{"formula": "K2SnBi", "sg": "Pbcm", "xc": "r2SCAN+rVV10", "ΔE_f [eV atom⁻¹]": -0.46}
{"formula": "Ba2SnS4", "sg": "P21/c", "case": "(10-1) surface", "xc": "r2SCAN", "specific surface energy [J m⁻²]": 0.35}
{"formula": "LaNb3O9", "sg": "C2/m", "case": "P_i defect", "xc": "a hydrogen-like model (on r2SCAN's band mass)", "remark": "a hydrogen-like estimate", "donor CTL below the CB minimum [eV]": 0.00}
{"formula": "Mg2ZrIr3 (001)", "sg": "Cmmm", "xc": "r2SCAN", "specific surface energy [J m⁻²]": 2.11}
{"formula": "ordered Hf0.8Zr0.2C (001)", "sg": "I4/m", "xc": "r2SCAN", "work function φ [eV]": 4.12}
{"formula": "TlLaHfO4", "sg": "P4/nmm", "xc": "r2SCAN+rVV10", "ΔE_f [eV atom⁻¹]": -3.13}
{"formula": "Ni3O4", "sg": "Cmmm", "xc": "r2SCAN+U+rVV10", "maximum local magnetic moment [μ_B]": 1.66, "spontaneous magnetization [T]": 0.00, "magnetic energy difference ΔE = E_other − E_FM (lowest-energy other order) [meV per magnetic atom]": -109}
{"formula": "Ca2CdAs2", "sg": "Cmc2_1", "xc": "r2SCAN+rVV10", "volume [A^3/atom]": 25.1, "experiment": "volume = 25.44 Å³/atom (296 K, diffraction)"}
{"formula": "Li2CuCoO4 (111)", "sg": "P2/m", "xc": "r2SCAN", "r2SCAN E_ads(H2, molecular) [eV]": -0.11}
{"formula": "inverse perovskite Pr3InN (210)", "xc": "r2SCAN", "work function φ [eV]": 2.78}
{"formula": "La2P4O13", "sg": "C222_1", "xc": "PBEsol ΔSCF, scaled to measurement", "estimated lowest 4f→5d absorption energy of Ce³⁺ [eV]": 4.19}
{"formula": "BaMnCuAs2", "sg": "I-4m2", "xc": "r2SCAN", "maximum local magnetic moment [μ_B]": 3.83, "spontaneous magnetization [T]": 0.42, "absolute value of the spin polarization at E_F [%]": 100, "magnetic energy difference ΔE = E_other − E_FM (lowest-energy other order) [meV per magnetic atom]": 81}
{"formula": "Fe2Co", "sg": "I4/mmm", "xc": "r2SCAN", "volume [A^3/atom]": 11.5}
{"formula": "Zr3Si", "sg": "P4_2/n", "xc": "r2SCAN", "net magnetic moment μ [Bohr magnetons per atom]": 0.00}
{"formula": "AgGaP2S6", "sg": "C2", "xc": "r2SCAN+D4", "net magnetic moment μ [Bohr magnetons per atom]": 0.00}
{"formula": "Ag8BiGa7O16", "sg": "P1", "xc": "r2SCANh", "net magnetic moment μ [Bohr magnetons per atom]": 0.00}
{"formula": "orthorhombic BaSi2", "sg": "Pnma", "xc": "HSE06", "net magnetic moment μ [Bohr magnetons per atom]": 0.00}
{"formula": "Li2Cd2O3 (0001)", "sg": "R-3m", "xc": "r2SCAN", "specific surface energy [J m⁻²]": 0.63}
{"formula": "scheelite ZrGeO4", "xc": "PBE0", "calculated E_g [eV]": 6.59}
{"formula": "HfWO4", "sg": "C2/m", "xc": "r2SCAN+rVV10", "shear modulus G [GPa]": 98, "elastic modulus [GPa]": 248}
{"formula": "anti-CdI2-type Ti2O", "sg": "P-3m1", "case": "no spin", "xc": "r2SCAN", "theoretical density [g cm⁻³]": 5.11, "cohesive energy [eV atom⁻¹]": 6.05, "D(E_F) [per eV per atom]": 0.31, "experiment": "Ti2O (hexagonal, P-3m1): density = 5 g/cm³ (X-ray density)"}
{"formula": "NdTe", "sg": "Fm-3m", "xc": "the RPA on formation and cohesion (on r2SCAN's orbitals)", "RPA formation energy [eV atom⁻¹]": -1.46, "experiment": "formation enthalpy = -72 kcal/mol (298 K)"}
{"formula": "Pd3AuGa4 (3-1-21)", "sg": "R3", "case": "slab: large", "xc": "RPBE", "adsorption energy of CO calculated with the RPBE functional [eV]": -0.66}
{"formula": "Zr2Fe3Al (10-10)", "sg": "P6_3/mmc", "xc": "r2SCAN", "specific surface energy [J m⁻²]": 2.26}
{"formula": "Fe5Co2", "sg": "C2/m", "xc": "r2SCAN", "net magnetic moment μ [Bohr magnetons per atom]": 2.45}
{"formula": "Li3Zn3Ge6O16", "sg": "P2_1", "xc": "HSE06", "calculated E_g [eV]": 0.00}
{"formula": "CaY2O4", "sg": "Fd-3m", "xc": "r2SCAN+rVV10", "calculated minimum direct band gap [eV]": 4.89}
{"formula": "Tl3ScSe3", "sg": "P2_1/m", "xc": "r2SCAN", "calculated E_g [eV]": 0.84}
{"formula": "TaNiGe", "sg": "Pnma", "xc": "r2SCAN, from the Fermi surface", "average plasma frequency ω_p [eV]": 2.89}
{"formula": "alpha-ZnAl2S4 (310)", "xc": "r2SCAN", "specific surface energy [J m⁻²]": 0.71}
{"formula": "Pu11Ru4Sn9", "sg": "Cmmm", "xc": "r2SCAN", "volume [A^3/atom]": 24.4}
{"formula": "ordered BaHf0.25Ti0.75O3", "sg": "I4mm", "xc": "r2SCAN+rVV10", "theoretical density [g cm⁻³]": 6.71, "E_hull (compound itself excluded from the hull) [meV/atom]": 6, "cohesive energy [eV atom⁻¹]": 6.77}